Computed values

compound  symmetry  case  theory  remark  result  experiment
HfNb2N3  P4/mmm  -  DFT-PBEsol  -  theoretical VBM–CBM gap 0.0 eV  -
cubic perovskite lead titanate  -  -  DFT-PBEsol  -  incompressibility 193 GPa  PbTiO3 (P4mm): bulk modulus 81.56 GPa
MgCd2ZnS4  Pmmm  under an applied pressure of 9 GPa  DFT-PBE  -  largest S–ligand distance in the first coordination shell 2.626 angstrom; dilatation ΔV/V -9.155 %  -
ordered Hf0.25Zr0.75O2  Amm2  -  DFT-PBEsol  doubtful  hole effective mass mh* harmonically averaged over directions 1.507 m₀  -
BaBi2HfO6  R32  -  r2SCAN+rVV10  -  effective mass of electrons 0.56 m₀  -
CaZnNI  R3m  -  DFT-PBE  -  heat of formation -0.6 eV per atom  -
ordered Ga0.5In0.5N  P-4m2  -  GW (G₀W₀@PBE)  -  theoretical lowest direct band-gap energy E_dir 0.928 eV  Ga0.5In0.5N (alloy, wurtzite, P63mc): band gap 1.75 eV (film, 295 K, optical absorption)
WMoN  R3m  -  PET-OMAD-S (machine-learned potential)  -  heat of formation -0.4 eV per atom  -
aluminum telluride  P-3m1  +2.4% [11-20] uniaxial strain  PBE+D3(BJ)  -  average transverse strain -0.825 %  -
ordered Ge1.5Si1.5N4  R3  (0001) biaxial strain, ε = -3.6%  HSE06@PBE  -  theoretical VBM–CBM gap 4.7 eV  -
wurtzite cadmium sulfide  -  -  AM05  -  incompressibility 59 GPa  bulk modulus 62 GPa
Fe9Pt2Pd  P4/mmm  -  BLYP  -  density of electronic states g(E) within roughly 0.4 eV on either side of the Fermi level 1.059 states/eV per atom; spin polarization near EF -62.90 %; max. atomic spin moment ms 2.776 Bohr magnetons  -
anosovite-type tantalum(V) nitride  -  (001) biaxial strain, ε = -3.6%  TPSS  -  hole effective mass mh* harmonically averaged over directions 0.512 m₀  -
MgCr7O12  Im-3  -  PBE+U  -  heat of formation -2.1 eV per atom  -
Pb2TeO5  C2/m  -  DFT-PBE  -  atomic volume 19 Å³/atom  Pb2TeO5 (Cc): volume 14.62 Å³/atom (diffraction)
VWC2  P-6m2  -  DFT-PBEsol  -  lattice constant a 3.528 angstrom; length of lattice vector c 4.160 angstrom; density 9.585 g cm⁻³; mean NN distance 2.037 angstrom; minimum first-shell distance around V 2.037 angstrom; largest V–ligand distance in the first coordination shell 2.080 angstrom  -
Sr2HfGeO6  Fm-3m  under an applied pressure of 5 GPa  HSE03  -  theoretical VBM–CBM gap 6.2 eV  -
ordered Ta1.5Nb1.5Ga  Pmm2  -  DFT-PBEsol  -  largest Nb–ligand distance in the first coordination shell 3.173 angstrom  -
MgZnPI  P3m1  -  DFT-r2SCAN  -  lowest q = 0 optical phonon frequency ν_opt (minus sign if imaginary) 56.42 cm⁻¹  -
SnSi6C7  R3m  at 8 GPa  PET-OMat-S (machine-learned potential)  -  atomic volume 11 Å³/atom  -
ordered W0.2Mo0.8  Fmmm  (001) biaxial strain, ε = +2%  DFT-PBE  -  lattice constant a 3.230 angstrom; b 4.574 angstrom; length of lattice vector c 21.98 angstrom; density 11.61 g cm⁻³; mean NN distance 2.725 angstrom; minimum first-shell distance around W 2.733 angstrom  -
ordered Si0.5Ge2.5N4  Pm  +1.5% [001] uniaxial strain  PET-OMat-S (machine-learned potential)  -  atomic volume 12 Å³/atom  -
SiAs2CSe5  P3m1  -  DFT (LDA)  -  atomic volume 19 Å³/atom  -
CoRu3Ni2Si3  P3m1  with the lattice vectors of CoPt3Ni2Si3  DFT-PBE  -  density of electronic states g(E) within roughly 0.2 eV on either side of the Fermi level 1.075 states/eV per atom; spin polarization near EF -4.47 %; max. atomic spin moment ms 1.649 Bohr magnetons  -